{"formula": "C-type lutetia", "xc": "DFT-r2SCAN", "elastic shear modulus [GPa]": 75, "Young's modulus (Y) [GPa]": 195, "observed": "shear modulus 69.31 GPa (Mn2O3 type, polycrystal, 293 K, 96% dense, resonance), Young's modulus 204 GPa (powder, sonic resonance)"}
{"formula": "orthorhombic CoHfSi₃", "sg": "#65", "xc": "DFT-r2SCAN", "density ρ [g/cm³]": 7.32, "formation energy with respect to competing phases [meV/atom]": 35, "cohesive energy of the solid [eV/atom]": 5.57, "Fermi-level density of states [per eV per atom]": 0.26}
{"formula": "tetragonal NbBO₄", "sg": "#141", "xc": "DFT-r2SCAN", "net magnetic moment μ [Bohr magnetons per atom]": 0.00}
{"formula": "Y3Zr2N4", "sg": "P-3m1", "xc": "DFT-r2SCAN", "largest site-resolved magnetic moment [μB]": 0.12, "net magnetization [T]": 0.00, "spin polarization ratio at the Fermi energy (absolute value) [%]": 0.00}
{"formula": "cubic TlLa₃", "sg": "#221", "xc": "DFT-r2SCAN", "elastic shear modulus [GPa]": 22, "Young's modulus (Y) [GPa]": 55}
{"formula": "monoclinic Al₂Sr₃As₄", "sg": "#15", "xc": "r²SCAN+rVV10", "K0 [GPa]": 51}
{"formula": "orthorhombic MoTiGe", "sg": "#62", "xc": "DFT-r2SCAN", "elastic shear modulus [GPa]": 96, "Young's modulus (Y) [GPa]": 247}
{"formula": "cubic PdNbTi₂", "sg": "#225", "case": "(111) facet", "xc": "DFT-r2SCAN", "surface energy γ [J m⁻²]": 2.23}